Compound, Space group, Case, measured, Theory, Result
WC-type MoN, -, -, MoN (P63mc): shear modulus = 190 GPa (ultrasonic sound velocities), r²SCAN, density of states within about 0.4 eV of the Fermi level 0.544 states/eV per atom; shear modulus (Hill average) 178.7 GPa; Young's modulus (Hill average) 461.8 GPa; elastic constant C11 636.8 GPa; elastic constant C12 185.4 GPa; elastic constant C13 238.1 GPa
IrAsO₄, "I4₁md, No. 109", -, -, GGA-PBEsol, density of states within about 0.4 eV of the Fermi level 0.372 states/eV per atom; spin polarisation near the Fermi level -5.14 %; largest spin moment on one atom 0.081 μB
NbCoPd, Imm2, -, -, AM05, density of states within about 0.4 eV of the Fermi level 0.916 states/eV per atom
TiMo3Si2C6, P3m1, -1.5% uniaxial strain along [0001], -, r²SCAN, "density of states within about 0.4 eV of the Fermi level 0.422 states/eV per atom; energy relative to the unstrained cell 2.720 meV/atom; uniaxial stress, positive in tension -4.850 GPa"
WHfMo₂S₈, "P6̄m2, No. 187", -, -, vdW-DF-cx, density of states within about 0.4 eV of the Fermi level 0.113 states/eV per atom
Sr₂Mg₃CdIn₂Sn₂, "C2, No. 5", -, -, vdW-DF-cx, density of states within about 0.4 eV of the Fermi level 0.271 states/eV per atom
Cu₃Al, "P4/mmm, No. 123", -, -, vdW-DF3-opt2, density of states within about 0.4 eV of the Fermi level 0.295 states/eV per atom
PdAu₄In, "P1̄, No. 2", -, -, LDA (VWN), density of states within about 0.4 eV of the Fermi level 0.335 states/eV per atom
CdAg₂Zn, "C2/m, No. 12", -, -, r²SCAN, density of states within about 0.4 eV of the Fermi level 0.243 states/eV per atom; highest zone-centre vibration of the computed cell 173.4 cm⁻¹
BaSrCoPdN, "Imma, No. 74", -, -, DFT-LDA, density of states within about 0.4 eV of the Fermi level 0.489 states/eV per atom
LuScIn₂, "P4/mmm, No. 123", -, -, r2SCAN+SOC, density of states within about 0.4 eV of the Fermi level 0.728 states/eV per atom; energy of mixing from ScIn and LuIn in the P4/mmm structure 5.454 meV/atom
Zr₄SnGe, "Imma, No. 74", -, -, r²SCAN, density of states within about 0.4 eV of the Fermi level 0.732 states/eV per atom; highest zone-centre vibration of the computed cell 251.9 cm⁻¹; energy of mixing from Zr2Ge and Zr2Sn in the P4/nmm structure 27.70 meV/atom
Al₅InAs₆, "P3̄1m, No. 162", -, -, HSE, density of states within about 0.4 eV of the Fermi level 0.246 states/eV per atom; highest zone-centre vibration of the computed cell 367.3 cm⁻¹; energy of mixing from AlAs and InAs in the P63/mmc structure 34.89 meV/atom
NbW₃S₈, "C2/m, No. 12", -, -, optB88-vdW, density of states within about 0.4 eV of the Fermi level 0.406 states/eV per atom
CdPbGeO₄, "Pmc2₁, No. 26", on the lattice of CdSnGeO4, -, GGA-PBEsol, density of states within about 0.4 eV of the Fermi level 0.105 states/eV per atom
Ba₃Ti₂S₇, "I4/mmm, No. 139", -, -, GGA-PBEsol, density of states within about 0.4 eV of the Fermi level 0.265 states/eV per atom; shear modulus (Hill average) 31.63 GPa; Young's modulus (Hill average) 82.21 GPa; elastic constant C11 124.3 GPa; elastic constant C12 39.84 GPa; elastic constant C13 42.77 GPa